W2MoS2Se2Te2 (P3m1) (+1.5% biaxial strain in the (0001) plane) was studied in r2SCAN (remark: doubtful: the gap is so narrow that the bands may be crossed or inverted), where its calculated direct band gap equals 0.093 eV.
BaZn2O3 (Immm) was studied in DD-RSH-CAM, where its calculated direct band gap equals 4.849 eV.
Be2Zn2STe3 (Pmm2) was studied in r2SCAN, where its calculated direct band gap equals 1.981 eV.
Within r2SCAN-L, Cu2In5GaP4S4 (I-42m) is found to have a calculated direct band gap of 0.297 eV.
In the lab, unstrained SiO2 (P42/mnm) shows an optical gap of 8.75 eV (single crystal, 290 K, optical absorption threshold). Within LDA, moganite (SiO2) (+3% uniaxial strain along [100]) is found to have a calculated direct band gap of 5.791 eV.
Within HSE06, Li2SrGeSe4 (I-42m) (at 2 GPa) is found to have a calculated direct band gap of 2.202 eV and a median optical excitation energy of 6.695 eV.
Measurements on In0.20Ga0.80N (alloy, P63mc) find a band gap of 2.4 eV (film, 298 K, n-type, corrected for Fermi energy using interpolated electron mass, resonant Raman scattering). InGa4N5 (Cm) (at 3 GPa) was studied in HSE06, where its calculated direct band gap equals 2.309 eV.
Within r2SCAN, SO2 (Aea2) (+1.6% uniaxial strain along [100]) is found to have a calculated direct band gap of 3.796 eV.
Nb3VS10 (Pm) was studied in HSE06, where its calculated direct band gap equals 1.562 eV.
Within B3PW91, In4PAs3 (Amm2) is found to have a calculated direct band gap of 0.780 eV.
C14H4S12 (P-1) (at 2 GPa) was studied in LDA, where its calculated direct band gap equals 0.643 eV.
Within HSE06, Rb2PdNiH6 (P-3m1) is found to have a calculated direct band gap of 0.678 eV, a VRH shear modulus G of 11.62 GPa, a Young's modulus (Voigt–Reuss–Hill average) of 30.26 GPa, an elastic stiffness coefficient c11 of 35.58 GPa, an elastic stiffness coefficient c12 of 12.78 GPa and an elastic stiffness coefficient c13 of 6.62 GPa.
Pb4ZnS5 (I4) was studied in B1WC, where its calculated direct band gap equals 1.973 eV.
Within MS0, LiBSe2 (I-42d) (-1.5% uniaxial strain along [001], other dimensions held) is found to have a calculated direct band gap of 2.583 eV.
okayamalite (Ca2B2SiO7) was studied in LDA, where its calculated direct band gap equals 5.956 eV.
Y2TaN3O (Immm) (at 5 GPa) was studied in r2SCAN, where its calculated direct band gap equals 0.523 eV.
Ba6HfTi3O14 (Amm2) was studied in PBEsol, where its calculated direct band gap equals 1.934 eV.
Within r2SCAN, RbHgTlCl6 (P312) is found to have a calculated direct band gap of 2.519 eV.
CsRbOsO4 (I-4) was studied in DD-r2SCANH, where its calculated direct band gap equals 5.147 eV.
Within GW (G0W0 from PBEsol), SbGa3Se4Te2 (Cm) is found to have a calculated direct band gap of 1.847 eV.
Within HSE06, CdZn7Se8 (P3m1) is found to have a calculated direct band gap of 1.977 eV.
Within HSE06, Ca3WO6 (P21/c) (at 1.5 GPa) is found to have a calculated direct band gap of 4.958 eV.
KMgCuS2 (P2/c) was studied in HLE16, where its calculated direct band gap equals 4.060 eV.
Within HSE12, KTlCl4 (I41/a) is found to have a calculated direct band gap of 4.282 eV.
Within HSE06+D3, Si2H2Cl4 (P21/c) is found to have a calculated direct band gap of 5.863 eV.
Within r2SCAN0, GeSb4S7 (P-3m1) is found to have a calculated direct band gap of 1.532 eV.
Li2CaPbCl6 (R3) (-3% uniaxial strain along [0001]) was studied in PBE0, where its calculated direct band gap equals 5.815 eV.
MgIn2SiN4 (I-42m) (+1.6% biaxial strain in the (001) plane) was studied in LDA, where its calculated direct band gap equals 1.643 eV.
Within N12-SX, CsInSe3 (Cc) is found to have a calculated direct band gap of 2.698 eV.
Within HSE06+D3(BJ), C2H6Hg2O6S2 (C2/c) (at 4.5 GPa) is found to have a calculated direct band gap of 4.273 eV.
Within HSE06, BaGeTeO6 (P-6c2) is found to have a calculated direct band gap of 5.255 eV.
Ca2BiSbO6 (R-3) was studied in HSE06, where its calculated direct band gap equals 4.198 eV and its median optical excitation energy equals 8.860 eV.